Calculated properties

PBEsol+D3(BJ) run on monoclinic SOCl2 in #11 finished: computed band gap = 3.3 eV
DFT (PBEsol) run on triclinic Cd2SiGeP3Sb in #1 finished: computed band gap = 0.6 eV
HISS run on rhombohedral Nb3Mo3GaGe in #146, at the lattice parameters of Nb3Mo3SnGe finished: computed band gap = 0.0 eV
PBEsol+D3(BJ) run on monoclinic C10H9NO2 in #4 finished: computed band gap = 2.8 eV
DFT-LDA run on Li3PSe4 in Pmn21, -0.8% biaxial strain in the (010) plane finished: computed band gap = 1.8 eV
DFT (PBEsol) run on tetragonal Ti5AgIn4 in #123 finished: computed band gap = 0.0 eV
HSE06 hybrid DFT run on NaCrHfTe4 in Cm, spins ferromagnetic finished: computed band gap = 0.5 eV
DFT (PBEsol) run on Ti6C3N2 in C2/m, -1% biaxial strain in the (010) plane finished: computed band gap = 0.0 eV
HLE16 run on monoclinic Ag2SbInTe4 in #5, at the lattice parameters of Ag2SbGaTe4 finished: computed band gap = 1.0 eV
HISS run on tetragonal Sc5FePd4 in #123 finished: computed band gap = 0.0 eV
PBE0 run on beta-Li3TaO4 in #15 finished: computed band gap = 6.9 eV [experiment: smallest direct gap = 4.85 eV (diffuse reflectance)]
PBEsol+DMFT run on cubic MgZrIrCo in #215 finished: computed band gap = 0.0 eV
AM05 run on rhombohedral ZnRhH6 in #148 finished: computed band gap = 0.0 eV
PBEsol+U run on cubic Ca6Si2NF in #225 (remark: doubtful: the gap is so narrow that the bands may be crossed or inverted) finished: computed band gap = 0.1 eV
HISS run on monoclinic C16H6F4N2O2 in #14, under an applied pressure of 2 GPa finished: computed band gap = 1.8 eV
DFT (PBEsol) run on monoclinic Sc6As4TeS in #12 finished: computed band gap = 0.0 eV